Computed values

Au$_3$Cd$_3$AlAs (Pmm2) by SevenNet-0 (machine-learned potential) (remark: without LO-TO splitting) => highest zone-center phonon frequency 249 cm-1
IrNi2Si6 (Immm) by PET-OMat-S (machine-learned potential) (remark: without LO-TO splitting) => highest zone-center phonon frequency 385 cm-1
Pb2ZrSnO6 (I4/m) by SevenNet-0 (machine-learned potential) (remark: without LO-TO splitting) => highest zone-center phonon frequency 729 cm-1
KMgScN$_2$ (P-4m2), +2.4% [001] uniaxial strain by AM05 (remark: without LO-TO splitting) => highest zone-center phonon frequency 504 cm-1
cubic CsPbF3 (Pm-3m), +2% biaxial strain in the (001) plane by WC (remark: without LO-TO splitting) => highest zone-center phonon frequency 222 cm-1
Ga$_4$TeSe$_3$ (P3m1) by PET-OMAD-S+D3(BJ) (machine-learned potential) (remark: without LO-TO splitting) => highest zone-center phonon frequency 303 cm-1
HfTiS4 (P-4m2) by MACE-MPA-0 (machine-learned potential) (remark: without LO-TO splitting) => highest zone-center phonon frequency 329 cm-1
AgCuAl$_2$ (P-6m2) by DFT (PBEsol) (remark: without LO-TO splitting) => highest zone-center phonon frequency 291 cm-1
Zn$_3$S$_2$Se (P3m1), biaxial ε$_∥$ = -1.2%, (11-20) plane by DFT (PBE) (remark: without LO-TO splitting) => highest zone-center phonon frequency 325 cm-1
PdNi (P-6m2) by EAM (force field) (remark: without LO-TO splitting) => highest zone-center phonon frequency 248 cm-1
ZrW$_3$O$_8$ (P1) by PET-MAD-S 1.6 (machine-learned potential) (remark: without LO-TO splitting) => highest zone-center phonon frequency 733 cm-1
SnSeTe, sheet by DFT (PBEsol) (remark: without LO-TO splitting) => highest zone-center phonon frequency 222 cm-1
InGaSSe, sheet by DFT (PBE) (remark: without LO-TO splitting) => highest zone-center phonon frequency 303 cm-1
GeSnO$_3$ (Amm2), in the GeTiO$_3$ lattice by MACE-MPA-0 (machine-learned potential) (remark: without LO-TO splitting) => highest zone-center phonon frequency 820 cm-1
Cs$_2$PdAuF$_6$ (Fm-3m) by PET-MAD-S 1.6 (machine-learned potential) (remark: without LO-TO splitting) => highest zone-center phonon frequency 428 cm-1
MgZnO$_2$ (P-6m2), +0.8% [0001] uniaxial strain by DFT (PBEsol) (remark: without LO-TO splitting) => highest zone-center phonon frequency 514 cm-1
AgCuSn$_2$ (Pnnm) by SevenNet-0 (machine-learned potential) (remark: doubtful: it relaxed to a cell whose proportions differ from the given one's by over 8%; without LO-TO splitting) => highest zone-center phonon frequency 198 cm-1
In$_2$Ga$_2$P$_3$Sb (Amm2) by PET-OMAD-S (machine-learned potential) (remark: without LO-TO splitting) => highest zone-center phonon frequency 323 cm-1
Sr$_3$Ti$_2$ZrO$_9$ (P4/mmm) by MACE-MPA-0 (machine-learned potential) (remark: without LO-TO splitting) => highest zone-center phonon frequency 801 cm-1
HfBiCl, sheet by DFT (PBE) (remark: without LO-TO splitting) => highest zone-center phonon frequency 278 cm-1
Mn$_3$CoNi$_8$ (P4/mmm) by SevenNet-l3i5 (machine-learned potential) (remark: without LO-TO splitting) => highest zone-center phonon frequency 285 cm-1
rock-salt TaC (Fm-3m) by DFT (r2SCAN) (remark: without LO-TO splitting) => highest zone-center phonon frequency 524 cm-1
MoSiC2 (P3m1), +3% uniaxial strain along [0001] by DFT (r2SCAN) (remark: without LO-TO splitting) => highest zone-center phonon frequency 785 cm-1
Ge$_5$Si (Imm2), biaxial ε$_∥$ = +1%, (001) plane by Tersoff (force field) (remark: without LO-TO splitting) => highest zone-center phonon frequency 422 cm-1
PbGeC$_2$ (P-4m2), -2% [110] uniaxial strain by PET-OMat-S (machine-learned potential) (remark: without LO-TO splitting) => highest zone-center phonon frequency 618 cm-1
MgZnAl$_4$O$_8$ (F-43m) by MACE-MPA-0+D3(BJ) (machine-learned potential) (remark: without LO-TO splitting) => highest zone-center phonon frequency 746 cm-1
YPtSb (F-43m), +2% biaxial strain in the (001) plane by DFT (PBEsol) (remark: without LO-TO splitting) => highest zone-center phonon frequency 187 cm-1
SnGe3O8 (Cmmm) by DFT (PBEsol) (remark: without LO-TO splitting) => highest zone-center phonon frequency 803 cm-1
Ti3Al (P63/mmc), +1.2% shear strain between [0001] and [1-100] by PET-MAD-S 1.6 (machine-learned potential) (remark: without LO-TO splitting) => highest zone-center phonon frequency 307 cm-1
GaAlAs$_2$ (P3m1), (0001) in-plane biaxial strain of +2%, no out-of-plane cell relaxation by AM05 (remark: without LO-TO splitting) => highest zone-center phonon frequency 340 cm-1
HfZr$_3$O$_8$ (P-4m2) by MACE-MPA-0 (machine-learned potential) (remark: without LO-TO splitting) => highest zone-center phonon frequency 660 cm-1
sphalerite (zinc sulfide), under 3 GPa by DFT (PBE) (remark: without LO-TO splitting) => highest zone-center phonon frequency 281 cm-1; vs experiment: ZnS (F-43m) at ambient pressure: highest zone-centre phonon 277 cm⁻¹ (Raman scattering at room temperature)